When the O vacancy (V_O) in trigonal Mg₄Sb₂O₉ (P3̄c1) (6f site at (0.29, 0, 0.25)) is calculated with HSE06 hybrid DFT, the transition level above valence band (+2/+1) is 2.85 eV, the transition level below conduction band (+2/+1) is 1.98 eV, the transition level above valence band (+1/0) is 3.09 eV, the transition level below conduction band (+1/0) is 1.74 eV, the transition level above valence band (0/-1) is 4.72 eV and the transition level below conduction band (0/-1) is 0.10 eV.
We ran HSE06 hybrid DFT on vanadium substituting for Ga in cubic ordered Ga₀.₂₅Al₀.₇₅P (P4̄3m) and found that its emission width at 300 K (hole capture at charge -1) is 0.26 eV.
We ran r2SCAN with HSE06 band edges on Tm substituting for Cd (Tm_Cd) in tetragonal CdZnGe₂P₄ (I4̄) (growth conditions most conducive to defect formation) and found that its formation energy with Fermi level at valence band top (charge +1) is 1.06 eV, its formation energy with Fermi level at valence band top (charge 0) is 2.75 eV, its formation energy with Fermi level at valence band top (charge -1) is 4.69 eV, its formation energy with Fermi level at valence band top (charge -2) is 6.71 eV and its formation energy with Fermi level at valence band top (charge -3) is 8.80 eV.
We ran r2SCAN+rVV10 with HSE06 band edges on interstitial S (Sᵢ) in monoclinic actinium bismuth sulfide AcBi₃S₆ (P2₁/m) (remark: further charges may be stable) and found that its zero phonon line (electron capture at charge +3) is 1.72 eV, its relaxation energy (electron capture at charge +3) is 0.27 eV, its mean phonon energy (electron capture at charge +3) is 30 meV, its lower bound on the Huang Rhys factor (electron capture at charge +3) is 9.0, its classical barrier to nonradiative capture (electron capture at charge +3) is 1.92 eV and its emission peak if radiative (electron capture at charge +3) is 1.45 eV.
Experimentally, SrBiO3 (P21/c) has a volume of 15.38 Å³/atom (diffraction). When monoclinic strontium bismuth oxide SrBiO₃ (C2/m) is calculated with r2SCAN meta-GGA, the volume is 15.6 Å³/atom.
When the (100) surface of ScTiFe4 (F-43m) (ending in half a plane of Sc over 2 Fe) is calculated with r2SCAN meta-GGA, the work function is 3.56 eV.
When the H interstitial (Hᵢ) in trigonal Sr₃Al₃Ge₂SbO₁₄ (P321) (growth conditions most conducive to defect formation) is calculated with r2SCAN with HSE06 band edges, the formation energy with Fermi level in mid gap is 0.70 eV.
When a (111̄)-oriented surface of monoclinic barium calcium copper oxide BaCaCuO₃ (C2/m) (Ba-terminated, with O beneath) is calculated with r2SCAN meta-GGA, the empty surface states below conduction bottom is 0.40 eV and the tensile surface stress averaged over directions is 1.7 N/m.
When N on O's site in Sm(SeO3)Cl (Pnma) (site 8d at 0.14 0.58 0.07) is calculated with r2SCAN with HSE06 band edges, the unpaired electrons (charge +3) is 0.00, the unpaired electrons (charge +2) is 1, the unpaired electrons (charge +1) is 0.00, the unpaired electrons (charge 0) is 1 and the unpaired electrons (charge -1) is 0.00.
When a (100)-oriented surface of tetragonal intermetallic Zr₃AuIn₂ (P4/mmm) (terminated by 3 Zr, with AuIn₂ beneath) is calculated with r2SCAN meta-GGA, the work function is 3.31 eV.
When a Sb antisite on the Zn site (Sb_Zn) in orthorhombic barium zinc antimonide Ba₂ZnSb₂ (Ibam) is calculated with r2SCAN+rVV10 with HSE06 band edges (remark: further charges may be stable), the zero phonon line (electron capture at charge +1) is 0.51 eV and the relaxation energy (electron capture at charge +1) is 0.63 eV.
We ran r2SCAN meta-GGA on a (010)-oriented surface of orthorhombic lanthanum palladium silicide La₃Pd₄Si₄ (Immm) (La₃Pd₄Si₄-terminated, with La₃Pd₄Si₄ beneath) and found that its tensile surface stress averaged over directions is 1.0 N/m.
We ran HSE06 hybrid DFT on a (001)-oriented surface of triclinic RbSbBrF₃ (P1̄) (F-terminated, with Rb beneath, from the bulk band edges) and found that its electron affinity is 1.92 eV.
We ran r2SCAN meta-GGA on a (0001)-oriented surface of rhombohedral B₁₃C₂ (R3̄m) (terminated by half a layer of B, with 3 B beneath) and found that its outer atoms move out from slab middle (B) is -0.42 Å.
We ran r2SCAN meta-GGA on a disordered solid solution of SrPt₀.₅Cu₁.₅Sb₂ (P4/nmm) (remark: The cell didn't keep the structure that is given, since the atoms of one kind of site moved 0.24 Å together, so its values are those of a distorted form) and found that its mean lengths of the given structures bonds (Pt–Sb) is 2.70 Å and its mean lengths of the given structures bonds (Cu–Sb) is 2.67 Å.
When the Bi–Si complex (Bi_Si–Siᵢ) in c-silicon is calculated with HSE06 hybrid DFT, the net spin moment (charge +3) is 0 μB, the net spin moment (charge +1) is 0 μB, the net spin moment (charge 0) is 1 μB and the net spin moment (charge -1) is 0 μB.
When the (100) surface of Co2TaAl (Fm-3m) (ending in 2 Co over TaAl) is calculated with r2SCAN meta-GGA, the work function is 4.20 eV.
We ran r2SCAN meta-GGA on the (111) surface of ScPt2In (Fm-3m) (ending in In over Pt and, on the other side, ending in Pt over Sc) and found that its mean surface energy is 1.42 J/m² and its mean tensile surface stress averaged over directions is 1.7 N/m.
When the (100) surface of PrFe4Sb12 (Im-3) (ending in 4 Sb over 4 Fe) is calculated with r2SCAN meta-GGA, the work function is 4.68 eV.
We ran r2SCAN with HSE06 band edges on the S vacancy (V_S) in hexagonal potassium niobium sulfide KNbS₂ (P6₃/mmc) and found that its emission width at 300 K (hole capture at charge -1) is 0.17 eV.
We ran r2SCAN with HSE06 band edges on Hf substituting for Ta (Hf_Ta) in monoclinic rubidium tantalate (4h site at (0, 0.19, 0.5)) and found that its emission width at 300 K (electron capture at charge 0) is 0.77 eV.
We ran r2SCAN meta-GGA on a (111)-oriented surface of cubic intermetallic Mn₂VGa (Fm3̄m) (terminated by half a layer of Mn, with V beneath and, on the other side, terminated by half a layer of Mn, with Ga beneath) and found that its mean surface energy is 1.98 J/m² and its mean tensile surface stress averaged over directions is 0.6 N/m.
We ran r2SCAN meta-GGA on cubic niobium vanadium oxide NbV₂O₇ (Pa3̄) and found that its site moments (Nb) is 0.13 μB and its site moments (V) is 0.26 μB.
When the (10-11) surface of Rb3Sc2Cl9 (R-3c) (ending in Cl (out of RbCl3) over RbCl2 (out of RbCl3), Sc, Cl, RbCl, Cl, Sc, RbCl3, RbCl3 and Sc) is calculated with r2SCAN+rVV10, the tensile surface stress averaged over directions is 0.2 N/m.